GW (G0W0@HSE06) predicts that BeZnSeTe (Pmm2) ((010)-plane biaxial strain: -3%) has a computed minimum direct band gap of 2.342 eV.
r²SCAN+rVV10 gives ScBN2 (C2/m) (remark: doubtful: the gap is so narrow that the bands may be crossed or inverted) a computed minimum direct band gap of 0.152 eV.
MN15-L gives FrNa2LiCu2P2 (C2/m) (at 4 GPa) a computed minimum direct band gap of 0.448 eV.
DFT-LDA predicts that Cd3Be2S5 (Imm2) (same cell size and shape as Cd3Be2Se5) has a computed minimum direct band gap of 1.188 eV.
rev-vdW-DF2 gives C10HgMn2O10 (P-1) (at 4.5 GPa) a computed minimum direct band gap of 3.089 eV.
HSE06@PBE predicts that Bi2STe2 (Cm) has a computed minimum direct band gap of 0.920 eV. Measurements on Bi2STe2 (R-3m) find a band gap of 0.22 eV (polycrystal, from the Seebeck coefficient against temperature).
HSE06 hybrid DFT gives scheelite ScVO4 (under uniaxial strain of -1.6% in the [110] direction) a computed minimum direct band gap of 3.960 eV, a strain energy Es of 1.068 meV/atom and an axial stress under uniaxial loading (tensile positive) of -1.839 GPa. As measured, unstrained ScVO4 (I41/amd) has an optical gap of 3.49 eV (77 K, lowest band of the luminescence excitation spectrum).
DFT-LDA gives AgBiF4 (Pmn21) a computed minimum direct band gap of 2.025 eV.